First-principles data

Q: What does LDA give for Pb6C5Ge (space group P3m1)?
A: The formation energy is 1.3 eV per atom.

Q: What does PBE0@PBE give for Ca2PbO4 (space group Pbam)?
A: The theoretical E_gap is 3.4 eV.
When Ca2PbO4 (Pbam) is measured, the optical gap is 2.94 eV (from a Tauc plot, at an unstated temperature, by diffuse reflectance, on a powder).

Task: estimate the HSE06@PBE result for Hf2GeSiO8 (space group Pm) (+4.5% shear deformation between [001] and [010]).
Answer: theoretical minimum vertical band gap 4.454 eV

Task: estimate the LDA result for MnCrGa2 (space group Fm-3m).
Answer: magnetic moment per atom 1.0 μB/atom

Q: What does GGA-PBEsol give for MoP (space group P-6m2) (-1.2% isotropic strain within the (0001) plane)?
A: The mean atomic volume is 14 Å^3/atom.
Experiment gives unstrained MoP (P-6m2) a volume of 14.35 Å³/atom (diffraction).

Q: What does LAK give for ScSbSe2Te (space group R3m)?
A: The direction-averaged hole mass mh (harmonic mean) is 0.624 m₀.

Q: What does HSE06+D3(BJ)-ATM give for HfZrSn2S8 (space group Pm) (+1% isotropic strain within the (001) plane)?
A: The theoretical minimum vertical band gap is 1.967 eV.

Q: What does GGA-PBEsol give for GaSb (space group P63mc) (lattice fixed to that of InSb)?
A: The mean nearest-neighbour (NN) spacing is 2.819 Å and the mean distance between the gallium site and the 4 closest atoms is 2.824 Å.

Q: What does GGA-PBE give for Y2Al5BN8 (space group P3m1) (under an applied pressure of 3 GPa)?
A: The electron effective mass m* is 0.35 m₀.

Q: What does MACE-MPA-0 (machine-learned potential) give for V3Mn3Ga2N2 (space group P-4m2) (-1.5% biaxial strain in the (110) plane)?
A: The mean atomic volume is 12 Å^3/atom.

Q: What does HSE06@PBE give for Li3PS4 (space group I-42m) (+1.5% isotropic strain within the (110) plane)?
A: The theoretical minimum vertical band gap is 3.864 eV.

Task: estimate the GGA-PBEsol result for SrMn2As2 (space group P-3m1) (+1.6% isotropic strain within the (0001) plane).
Answer: theoretical E_gap 0.0 eV

Q: What does GGA-PBE give for pyrochlore La2Ti2O7 (space group Fd-3m) (+1% isotropic strain within the (001) plane)?
A: The direction-averaged hole mass mh (harmonic mean) is 0.665 m₀, the E_strain is 2.219 meV per atom and the average in-plane normal stress (+ tensile, − compressive) is 2.908 GPa.

Task: estimate the GGA-PBE result for TaHf2C3 (space group Immm).
Answer: DOS near EF (about ±0.2 eV) 0.227 states/eV per atom, Drude ħω_p (rms average over x, y and z) 5.574 eV and ρ × λ (directional average) 12.49 10⁻¹⁶ Ω m²

Task: estimate the GGA-PBEsol result for YScO3 (space group Pnma) (remark: doubtful: it includes the strain energy of another functional's geometry).
Answer: energy relative to the P3m1 phase -87.81 meV per atom

Q: What does r²SCAN give for BaPbSn2O6 (space group P4/mmm)?
A: The theoretical E_gap is 1.9 eV.

Q: What does GGA-PBE give for wurtzite InAs?
A: The bulk modulus B is 49 GPa.
Measurements on InAs (zincblende, F-43m) find a bulk modulus of 60 GPa.

Q: What does GGA-PBE give for Cu3CdNiSe4 (space group P-43m) (remark: doubtful)?
A: The mean atomic volume is 22 Å^3/atom.

Q: What does LDA give for D022 VAl3 (+2.4% isotropic strain within the (001) plane)?
A: The mean atomic volume is 15 Å^3/atom.

Q: What does GGA-PBEsol give for B2 AuZn (+2% isotropic strain within the (001) plane)?
A: The mean atomic volume is 15 Å^3/atom.
When unstrained AuZn (Pm-3m) is measured, the volume is 15.58 Å³/atom (diffraction).

Task: estimate the GGA-PBEsol result for Fe3B (space group Cmcm) (on the lattice of Re3B).
Answer: magnetic moment per atom 1.8 μB/atom

Q: What does GGA-PBE give for RbOH (space group Cmcm) ((001) in-plane biaxial strain of +2%, no out-of-plane cell relaxation)?
A: The electron effective mass m* is 0.49 m₀.

Q: What does PW91 give for Hf2ZrNbO8 (space group Amm2) (remark: doubtful)?
A: The DOS near EF (about ±0.4 eV) is 0.305 states/eV per atom.

Q: What does GGA-PBE give for rocksalt TaC (space group Fm-3m) (+3% axial strain along [001] at fixed cross-section) (remark: doubtful)?
A: The E_strain is 21.99 meV per atom.

Task: estimate the r²SCAN result for LuGdO3 (space group P3m1) (remark: doubtful: it includes the strain energy of another functional's geometry).
Answer: formation energy -3.9 eV per atom

Task: estimate the GGA-PBEsol result for RbAlO2 (space group Fd-3m) (-0.8% isotropic strain within the (111) plane).
Answer: mean atomic volume 16 Å^3/atom
In the lab, unstrained RbAlO2 (Fd-3m) shows a volume of 15.47 Å³/atom (diffraction).

Task: estimate the SevenNet-l3i5 (machine-learned potential) result for HfNb3O8 (space group P-42m).
Answer: elastic modulus C11 320.9 GPa, elastic modulus C12 159.3 GPa, elastic modulus C13 98.50 GPa, elastic modulus C33 207.3 GPa and elastic modulus C44 -17.77 GPa

Task: estimate the r²SCAN result for LaAu2Si2 (space group I4/mmm) (-1% isotropic strain within the (001) plane).
Answer: length of lattice vector a 4.327 Å, c lattice constant 10.34 Å, ρ_calc 10.11 g/cm3, mean nearest-neighbour (NN) spacing 2.632 Å, distance from gold to the closest atom in its first coordination shell 2.578 Å and longest Au bond length in the first coordination shell 2.578 Å
Measurements on unstrained LaAu2Si2 (I4/mmm) find a = 4.337, c = 10.18 Å (diffraction).

Q: What does PET-OMat-S (machine-learned potential) give for an ultrathin sheet of MoTe2 (biaxially strained in plane by +2%)?
A: The lowest ω_opt(Γ) (< 0 if imaginary) is 113.2 cm^-1.

Task: estimate the SCAN result for Ca2Ru2N3F3 (space group Fmm2) (remark: doubtful: it includes the strain energy of another functional's geometry).
Answer: formation energy -1.4 eV per atom

Task: estimate the GLLB-SC result for In4AlP5 (space group Imm2) (under an applied pressure of 2 GPa).
Answer: direction-averaged hole mass mh (harmonic mean) 0.245 m₀

Q: What does GGA-PBE give for rock-salt GeS (space group Fm-3m) (at 2 GPa)?
A: The theoretical E_gap is 0.0 eV.
Experimentally, GeS (phase not stated) at ambient pressure has a band gap of 1.65 eV (indirect, bulk).